At the r2SCAN meta-GGA level, La replacing Sr (La_{Sr}) (20-fold site) in SrCu3 in C2/m, #12 (1-in-9 replacement) shows a unit-cell parameter a of 9.223 Å, a lattice parameter b of 5.327 Å, a length of lattice vector c of 9.008 Å, a ⟨d_NN⟩ (dopant site, 20-fold coordination) of 3.263 Å and a volume change per atom of -0.254 %.
According to HSE06 hybrid DFT, a neutral Rh-on-Nb antisite in NbRh2Zn in I4/mmm (32-atom cell) has a near-Fermi-level density of states (DOS, window half-width ≈ 0.4 eV) of 0.303 states/eV per atom.
Experiment gives undoped Sr3V2O8 (R-3m) an optical gap of 3.75 eV (powder, diffuse reflectance edge). At the SCAN+rVV10 level, Zn replacing vanadium (Zn_{V}) in palmierite-type strontium orthovanadate (1-in-4 replacement) shows a theoretical largest eigenvalue gap in the neighborhood of the Fermi level of 2.582 eV.
According to DFT (PBEsol), Hf3Zr3In8 in Amm2 has a near-Fermi-level density of states (DOS, window half-width ≈ 0.4 eV) of 0.651 states/eV per atom and a mixing enthalpy with respect to P4/mbm Hf3In4 and P4/mbm Zr3In4 of -11.65 meV/atom.
At the HSE06 hybrid DFT level, neutral H at an interstitial site (H_{i}) in AgNCO in R3m, #160 (cell size N_atoms = 32) shows a theoretical HOMO-LUMO gap of 1.813 eV, a total magnetic moment per cell of 1 Bohr magnetons and a maximum atom-resolved spin moment of 0.304 Bohr magnetons.
According to HSE06 hybrid DFT, NaSc7C6 in P2_1, #4 (widely separated impurity pair) has a theoretical largest eigenvalue gap in the neighborhood of the Fermi level of 0.888 eV and a theoretical HOMO-LUMO gap of 0.000 eV.
According to MACE-MPA-0+D3(BJ) (machine-learned potential), Cl replacing Se (Cl_{Se}) in BaAg2SiSe2Te2 in C2, #5 (1-in-8 replacement) has a ΔE_sub of -0.4 eV.
According to r²SCAN+SOC, neutral antisite Zn on the Ga sublattice (Zn_{Ga}) in Sc3Zn2Ga in P-3m1, #164 (cell size N_atoms = 36) has a near-Fermi-level density of states (DOS, window half-width ≈ 0.4 eV) of 0.652 states/eV per atom.
At the MS-B86bl level, Bi replacing Cd (Bi_{Cd}) (site 2 of 2) in BeCd3O4 in Pmn2_1, #31 (1-in-12 replacement) (remark: doubtful: it includes the strain energy of another functional's geometry) shows a ΔE_sub of 0.8 eV.
At the r2SCAN meta-GGA level, NaLi2MoO3F3 in R3 shows a mixing enthalpy with respect to R3 Na3MoO3F3 and R3 Li3MoO3F3 of -0.619 meV/atom.
According to DFT (PBEsol), Ti3FeCoZn in I4/mmm, #139 has a net spin moment of 0.1 Bohr magnetons per atom.
At the MS0 level, TiNb5Ta2C6 in Amm2, #38 (remark: doubtful: it includes the strain energy of another functional's geometry) shows a formation energy per atom of -0.5 eV atom⁻¹.
According to HSE06 hybrid DFT, neutral O at an interstitial site (O_{i}) in RuRh3Al4 in Pmmm, #47 (pure-element reservoirs, 32-atom supercell) (remark: doubtful: it includes the strain energy of another functional's geometry) has an E_form of 1.3 eV.
According to HSE06 hybrid DFT, ZnAl in P4/mmm, #123 (remark: doubtful: it includes the strain energy of another functional's geometry) has a formation energy per atom of 0.1 eV atom⁻¹.
According to DFT (PBEsol), TiCu2 in P6_3/mmc, #194 has a near-Fermi-level density of states (DOS, window half-width ≈ 0.4 eV) of 1.041 states/eV per atom, a degree of spin polarisation around E_F of 25.32 % and a maximum atom-resolved spin moment of 0.967 Bohr magnetons.
According to HISS, the (10-11) Mn3Ge surface in P6_3/mmc, #194 (12.0 Å thick layer) has a net spin moment of 2.8 Bohr magnetons per atom.
At the rVV10 level, P replacing S (P_{S}) (next to 2 Mo and 1 Zr) in Zr2WMoS8 in Pmm2, #25 (1-in-16 replacement) shows a near-Fermi-level density of states (DOS, window half-width ≈ 0.4 eV) of 0.562 states/eV per atom.
At the DFT (PBEsol) level, Au replacing Rh (Au_{Rh}) in MnRhSi in Pnma, #62 (1-in-8 replacement) shows a ΔE_sub of 1.4 eV.
At the r2SCAN meta-GGA level, a neutral Te vacancy (site 3 of 4) in InGa4Te7 in Pmn21 (24-atom cell) shows an average outward displacement of the defect's nearest neighbors of -0.433 Å and a max. displacement of host atoms of 1.110 Å.
At the HISS level, NiS2 in P21/c shows a theoretical min. direct gap of 2.371 eV.
At the rVV10 level, a neutral vacancy on the S sublattice (v_{S}) (site 8 of 8) in VMo2NbS8 in Cm, #8 (cell size N_atoms = 24) shows a near-Fermi-level density of states (DOS, window half-width ≈ 0.4 eV) of 0.482 states/eV per atom.
According to DFT (PBEsol), Y3Au2Zn in P4/mmm has a formation energy per atom of -0.7 eV atom⁻¹.
At the PET-MAD-S 1.6 (machine-learned potential) level, MgRh4Se8 in F-43m, #216 shows a G_Hill of 13.59 GPa, a modulus of elasticity (Hill average) of 37.25 GPa, a c11 of 61.50 GPa, a c12 of 40.85 GPa, a c44 of 16.34 GPa and a Poisson's ratio from the Hill-averaged bulk and shear moduli of 0.370.
At the HSE12 level, a neutral H interstitial in SrLa2Ag2Al7 in C2/m (36-atom cell) shows a near-Fermi-level density of states (DOS, window half-width ≈ 0.4 eV) of 0.319 states/eV per atom.